Calculated properties

- ZrK4O4 in P-1: HSE calculated bandgap 4.5 eV
- HfMnSb2 in P-3m1, compare: elements: GGA-PBEsol DFT energy gap at the PBEsol level 0.00 eV
- GdNa2KBr6 in R3: an estimate of Ce³⁺'s light (r²SCAN+U ΔSCF and a learned potential's force constants) estimated Ce³⁺ Stokes shift 0.11 eV, predicted full width at half maximum of each of the two Ce³⁺ emission sub-bands at 300 K 126 meV
- Zn2SrP2(11-20) surface in P-3m1: HSE06, as a correction to r²SCAN+rVV10 HSE06 depth of the valence band maximum below the vacuum level 4.06 eV, electron affinity (EA) from the HSE06 hybrid functional 2.61 eV [experimental value: Zn2SrP2 (P-3m1): ionisation energy = 5 eV (powder, photoelectron yield spectroscopy)]
- SnCdCu2Se3S in Cm: HSE calculated Eg^dir 0.74 eV
- In4Mg4La3(121) surface in Immm: the study of adsorption in BEEF-vdW (on RPBE's structures) standard deviation of the chlorine adsorption energy over the BEEF-vdW ensemble 0.26 eV
- Mg2BiO4 in C2/m: r²SCAN shear modulus 56 GPa, Young modulus 145 GPa
- YNiBN in P4/nmm: r²SCAN+rVV10 volume per atom 11 Å3/atom
- ScIn(PO4)2 in C2/m, (112) surface: r²SCAN surface formation energy 0.8 J/m2
- CuYCaSe3 in Cmcm: r²SCAN crystallographic density Dx 5.10 g/cm³, decomposition energy ΔEd (compound minus competing phases) -6 meV/atom, atomization energy per atom 4.68 eV/atom
- Bi4Pt2Li(0001) surface in R-3m: r²SCAN+D4 surface formation energy 0.4 J/m2
- Co3P in I-4, (001) surface: r²SCAN E_vac − EF 4.7 eV
- HgBe2Se3 in Fdd2, no spin: r²SCAN volume per atom 21 Å3/atom
- Cs2K5Au3 in Cmc21: r²SCAN+rVV10 net magnetic moment μ 0.0 μB per atom
- Sc2YN3 in C2/m: HSE calculated bandgap 1.0 eV
- AgPS3 in C2/m: r²SCAN+rVV10 incompressibility 27 GPa